{"compound": "monoclinic Ba2Ca(BO3)2", "space_group": "#12", "method": "r2SCAN+rVV10", "average volume per atom [A^3/atom]": 13.6, "experiment": "volume 13.76 Å³/atom (diffraction)"}
{"compound": "La2NiP", "space_group": "Cmcm", "method": "r2SCAN", "average volume per atom [A^3/atom]": 26.4}
{"compound": "hexagonal DyEr3 intermetallic", "space_group": "#194", "method": "r2SCAN", "average volume per atom [A^3/atom]": 31.4}
{"compound": "cubic NbCoSn intermetallic", "space_group": "#216", "method": "r2SCAN+rVV10", "average volume per atom [A^3/atom]": 17.2, "experiment": "volume 17.53 Å³/atom (diffraction)"}
{"compound": "rhombohedral Fe7Al3 intermetallic", "space_group": "#166", "method": "r2SCAN", "average volume per atom [A^3/atom]": 12.2}
{"compound": "Na6MgZr3Si2O8(PO4)4", "space_group": "P1", "method": "r2SCAN+rVV10", "average volume per atom [A^3/atom]": 12.8}
{"compound": "trigonal bismuth telluride (Bi3Te4)", "space_group": "#164", "method": "optB86b-vdW", "average volume per atom [A^3/atom]": 34.7}
{"compound": "trigonal strontium calcium copper phosphide (Sr17CaCu18P18)", "space_group": "#164", "method": "HSE06", "average volume per atom [A^3/atom]": 20.8}
{"compound": "chalcopyrite CuAlSe2", "space_group": "I-42d", "method": "HSE06", "average volume per atom [A^3/atom]": 21.9, "experiment": "volume 21.54 Å³/atom (diffraction)"}
{"compound": "orthorhombic Ag2SnTe2S", "space_group": "#36", "method": "r2SCAN+rVV10", "average volume per atom [A^3/atom]": 29.6}
{"compound": "tetragonal In2SbTe", "space_group": "#123", "method": "r2SCAN+rVV10", "average volume per atom [A^3/atom]": 28.5}
{"compound": "Sc3RhSi3", "space_group": "Pnma", "method": "r2SCAN", "average volume per atom [A^3/atom]": 17.1}
{"compound": "trigonal technetium aluminum carbide (TcAl15C8)", "space_group": "#156", "method": "r2SCAN", "average volume per atom [A^3/atom]": 13.1}
{"compound": "tetragonal Sc2GeO2", "space_group": "#139", "method": "r2SCAN", "average volume per atom [A^3/atom]": 15.8}
{"compound": "orthorhombic molybdenum technetium boride (MoTc2B)", "space_group": "#63", "method": "r2SCAN", "average volume per atom [A^3/atom]": 12.3}
{"compound": "orthorhombic La2Rh4Bi3 intermetallic", "space_group": "#64", "method": "r2SCAN", "average volume per atom [A^3/atom]": 22.1}
{"compound": "Hf3Zr2Si4", "space_group": "P41212", "method": "r2SCAN", "average volume per atom [A^3/atom]": 18.0}
{"compound": "cubic cobalt oxide (Co3O4)", "space_group": "#227", "method": "r2SCAN+U", "average volume per atom [A^3/atom]": 9.4, "experiment": "volume 9.43 Å³/atom (296 K, diffraction)"}
{"compound": "open-framework Si (Si24)", "method": "r2SCAN", "average volume per atom [A^3/atom]": 21.6, "experiment": "Si (Fd-3m): volume 20.02 Å³/atom (diffraction)"}
{"compound": "orthorhombic barium palladium arsenide (Ba3PdAs2)", "space_group": "#62", "method": "r2SCAN+rVV10", "average volume per atom [A^3/atom]": 31.3}
{"compound": "monoclinic lutetium bismuth tantalum oxide (LuBi3Ta12O36)", "space_group": "#8", "method": "r2SCANh", "average volume per atom [A^3/atom]": 12.7}
{"compound": "rhombohedral nickel gallium tin oxide (Ni16GaSn15O48)", "space_group": "#146", "method": "r2SCAN+U", "average volume per atom [A^3/atom]": 11.1}
{"compound": "trigonal LaPtSbO6", "space_group": "#149", "method": "r2SCAN", "average volume per atom [A^3/atom]": 13.9}
{"compound": "cubic potassium yttrium ruthenium hydride (KYRuH6)", "space_group": "#216", "method": "r2SCAN", "average volume per atom [A^3/atom]": 10.7}